DFT (PBE) gives ZrN [P63/mmc] (uniaxially strained by -1% along [1-100]) (remark: doubtful) a mean carrier speed at the Fermi energy of 4.593 10⁵ m/s.

DFT-LDA gives HfN [P63/mmc] (remark: doubtful) a mean carrier speed at the Fermi energy of 5.226 10⁵ m/s.

DFT (PBEsol) predicts that NiAl2 [P-3m1] (remark: doubtful) has a mean carrier speed at the Fermi energy of 5.806 10⁵ m/s.

rev-vdW-DF2 gives AgCuAl2 [P4mm] (on the lattice of AgCuIn2) (remark: doubtful) a mean carrier speed at the Fermi energy of 9.211 10⁵ m/s.

SCAN gives HgTi3 [Pm-3m] (remark: doubtful) a mean carrier speed at the Fermi energy of 2.463 10⁵ m/s.

DFT (PBEsol) gives Co3Fe [Pm-3m] (remark: doubtful) a mean carrier speed at the Fermi energy of 2.929 10⁵ m/s.

LDA (VWN) gives YPb3 [Pm-3m] (remark: doubtful) a mean carrier speed at the Fermi energy of 6.115 10⁵ m/s.

DFT (PBEsol) predicts that CuAl3 [R-3m] has a mean carrier speed at the Fermi energy of 10.19 10⁵ m/s.

DFT (PBEsol) predicts that Cu3Au-type PtNi3 (external pressure of 8 GPa) (remark: doubtful) has a mean carrier speed at the Fermi energy of 2.294 10⁵ m/s.

Measurements on unstrained Fe0.5Ni0.5 (alloy, Fm-3m) find an ordered moment of 2.54 μB (single crystal, for Fe, 300 K, disordered, neutron scattering). DFT (PBEsol) predicts that NiFe [P-6m2] (-2.4% uniaxial strain along [1-100], other dimensions held) has a mean carrier speed at the Fermi energy of 3.349 10⁵ m/s, a degree of spin polarisation around EF of -38.64 %, a largest on-site spin moment of 2.326 μB, an energy relative to the unstrained structure of 6.885 meV/atom and a tension-positive uniaxial stress of -8.059 GPa.

DFT-LDA predicts that AuGaOTe [R3m] (external pressure of 2 GPa) (remark: doubtful) has a mean carrier speed at the Fermi energy of 8.342 10⁵ m/s.

DFT-LDA predicts that Cd2Bi [P6/mmm] (lattice parameters set to In2Bi values) has a mean carrier speed at the Fermi energy of 8.323 10⁵ m/s.

PW91 predicts that AuCu3-type YIn3 [Pm-3m] (remark: doubtful) has a mean carrier speed at the Fermi energy of 6.688 10⁵ m/s.

rev-vdW-DF2 predicts that Zn2SbBr [P3m1] (remark: doubtful) has a mean carrier speed at the Fermi energy of 3.873 10⁵ m/s.

DFT (PBEsol) gives GdGaGe [P-6m2] a mean carrier speed at the Fermi energy of 5.420 10⁵ m/s and a largest on-site spin moment of 7.067 μB.

WC gives Au3La [Fm-3m] (lattice parameters set to Mg3La values) a mean carrier speed at the Fermi energy of 7.319 10⁵ m/s.

AM05 gives CoNiSnSi [P4mm] (-1.5% biaxial strain parallel to (001), zero out-of-plane strain) a mean carrier speed at the Fermi energy of 3.413 10⁵ m/s, an energy relative to the unstrained structure of 7.140 meV/atom and an average in-plane stress (σxx + σyy)/2 (tensile > 0) of -5.590 GPa.

r2SCAN meta-GGA gives InAlNSb [P3m1] (remark: doubtful) a mean carrier speed at the Fermi energy of 4.559 10⁵ m/s.

DFT-LDA gives TiNbRu2 [Fm-3m] a mean carrier speed at the Fermi energy of 3.489 10⁵ m/s.

LAK predicts that ZnGeN2 [P-6m2] has a mean carrier speed at the Fermi energy of 3.481 10⁵ m/s.

DFT (PBEsol) predicts that FeCoPtNi [Pmmm] (uniaxially strained by +1% along [010]) (remark: doubtful) has a mean carrier speed at the Fermi energy of 3.441 10⁵ m/s.

DFT (PBEsol) gives hcp Lu (external pressure of 2 GPa) (remark: doubtful) a mean carrier speed at the Fermi energy of 3.105 10⁵ m/s.

As measured, TiCo2Sn (Fm-3m) has an ordered moment of 1.03 μB (for Co, Moment per Co). DFT-LDA predicts that L21 TiCo2Sn has a mean carrier speed at the Fermi energy of 1.914 10⁵ m/s, a degree of spin polarisation around EF of -10.72 % and a largest on-site spin moment of 0.756 μB.

r2SCAN+D3(BJ) gives CuInAsCl [R3m] a mean carrier speed at the Fermi energy of 3.810 10⁵ m/s.

DFT (PBEsol) predicts that half-Heusler ErNiSb (-2.25% biaxial strain parallel to (001), zero out-of-plane strain) has a mean carrier speed at the Fermi energy of 0.930 10⁵ m/s, a largest on-site spin moment of 2.645 μB, an energy relative to the unstrained structure of 15.87 meV/atom and an average in-plane stress (σxx + σyy)/2 (tensile > 0) of -5.899 GPa.

DFT (PBE) predicts that ZnIn [Pmma] (lattice parameters set to MgZn values) (remark: doubtful) has a mean carrier speed at the Fermi energy of 13.34 10⁵ m/s.

LDA (VWN) gives CdCoO2 [R-3m] a mean carrier speed at the Fermi energy of 1.022 10⁵ m/s, a degree of spin polarisation around EF of -97.68 % and a largest on-site spin moment of 2.546 μB.

DFT (PBE) gives AgAlNCl [R3m] (remark: doubtful) a mean carrier speed at the Fermi energy of 2.316 10⁵ m/s.

DFT (PBEsol) predicts that ordered Hf0.5Zr0.5N [P-6m2] (uniaxially strained by -0.75% along [1-100]) (remark: doubtful) has a mean carrier speed at the Fermi energy of 4.825 10⁵ m/s.

DFT (PBE) predicts that NaCl-type CeO ((111) in-plane biaxial strain of -0.5%) has a mean carrier speed at the Fermi energy of 1.314 10⁵ m/s.

DFT (PBE) predicts that Cu3Sn [P-6m2] (remark: doubtful) has a mean carrier speed at the Fermi energy of 8.059 10⁵ m/s.

DFT (PBE) gives NiCoO2 [R-3m] (lattice parameters set to PtCoO2 values) a mean carrier speed at the Fermi energy of 1.609 10⁵ m/s and a largest on-site spin moment of 0.602 μB.